Simulation summary

Crystal & Space group & Case & Method & WF [eV] & experiment \\
\hline
Hf$_2$Ru & P4/mmm & (1 1 0) surface, film thickness 9.1 Å & HSEsol & 4.22 & - \\
Sc$_3$SiSe$_2$ & Immm & (1 0 0) surface, film thickness 7.6 Å & MS-PBEl & 3.39 & - \\
SrMg$_2$Zn$_2$In$_2$ & R$\bar{3}$m & (11$\bar{2}$0) surface, film thickness 11.5 Å & r²SCAN & 3.75 & - \\
TiTe$_2$ & P6$_3$mc & nanosheet, 2-layer-thick film & TM & 4.89 & TiTe2 (1T-CdI2 type, P-3m1): work function = 5.5 eV ((001) face, very-low-energy electron diffraction) \\